Simulation summary

According to DFT-PBEsol, Cr3Te4 [R-3] (remark: without LO-TO splitting) has a highest Γ-point phonon frequency of 314 cm-1. According to DFT-PBEsol, At2Cl2Cs2Ge [I4/mmm] (remark: without LO-TO splitting) has a highest Γ-point phonon frequency of 134 cm-1. At the PET-MAD-S 1.6 (machine-learned potential) level, Ge [Ia-3] (remark: without LO-TO splitting) shows a highest Γ-point phonon frequency of 248 cm-1. Experiment gives Ge (diamond cubic, Fd-3m) a highest zone-centre phonon of 300.5 cm⁻¹ (300 K, micro-Raman spectroscopy). According to SevenNet-0 (machine-learned potential), Pd7Pt5 [Cm] (remark: without LO-TO splitting) has a highest Γ-point phonon frequency of 163 cm-1. At the SevenNet-l3i5 (machine-learned potential) level, BaAg2TiTeS2Se [P1] (remark: without LO-TO splitting) shows a highest Γ-point phonon frequency of 399 cm-1. At the PET-OMat-S (machine-learned potential) level, CuNbO3 [R-3] (remark: without LO-TO splitting) shows a highest Γ-point phonon frequency of 644 cm-1. At the DFT-PBEsol level, rhombohedral CdO4U ((0001) in-plane biaxial strain of +1.5%) (remark: without LO-TO splitting) shows a highest Γ-point phonon frequency of 651 cm-1. At the PET-OMat-S (machine-learned potential) level, Ti3NbCoAl5 [P4mm] (remark: without LO-TO splitting) shows a highest Γ-point phonon frequency of 356 cm-1. According to MACE-MPA-0 (machine-learned potential), AlCoMg3PtY3 [P-6] (remark: without LO-TO splitting) has a highest Γ-point phonon frequency of 250 cm-1. At the MACE-MPA-0 (machine-learned potential) level, As2Mg4PRb [P4/mmm] (remark: without LO-TO splitting) shows a highest Γ-point phonon frequency of 283 cm-1. According to DFT-PBEsol, ordered Mg5N2Se0.5S1.5 [P1] (remark: without LO-TO splitting) has a highest Γ-point phonon frequency of 547 cm-1. According to MACE-MPA-0 (machine-learned potential), Fe2NiPdTe8 [C2/m] (remark: without LO-TO splitting) has a highest Γ-point phonon frequency of 196 cm-1.